* wurtzite AlN [P6₃mc]: r²SCAN lowest ω_opt(Γ) (< 0 if imaginary) 250.1 cm-1
* AuHO₂, 2D sheet: PET-OMAD-S (machine-learned potential) lowest ω_opt(Γ) (< 0 if imaginary) 198.5 cm-1
* rhombohedral BaTiO₃, +3% biaxial strain in the (0001) plane: GGA-PBE lowest ω_opt(Γ) (< 0 if imaginary) 124.7 cm-1, mean electronic dielectric constant ε∞ 5.199, directionally averaged long-wavelength refractive index 2.280, optical anisotropy Δn (ne − no) -0.207; vs experiment: unstrained BaTiO3 (P4mm): refractive index = 2.365 (at 546 nm); unstrained BaTiO3 (tetragonal perovskite, P4mm): electronic permittivity = 5.3 (single crystal, ellipsometry); unstrained BaTiO3 (tetragonal, P4mm): size of the birefringence = 0.073 (single crystal, 293 K, average of four crystals, optically negative)
* GeS2 [I-42d]: optB88-vdW (remark: doubtful: it relaxed to a cell whose proportions differ from the given one's by over 8%) lowest ω_opt(Γ) (< 0 if imaginary) 97.48 cm-1
* indium gallium aluminum selenide (In₂GaAlSe₆) [P-6m2]: MACE-MPA-0 (machine-learned potential) lowest ω_opt(Γ) (< 0 if imaginary) -82.01 cm-1
* ScCuSTe [Pmm2], -3% uniaxial strain along [001]: GGA-PBEsol lowest ω_opt(Γ) (< 0 if imaginary) 84.04 cm-1
* Cu₂MgSiS₄ [P-3m1]: MACE-MPA-0 (machine-learned potential) lowest ω_opt(Γ) (< 0 if imaginary) 11.29 cm-1
* Zr2AgIn [P4mm]: PET-OMat-S (machine-learned potential) lowest ω_opt(Γ) (< 0 if imaginary) 101.6 cm-1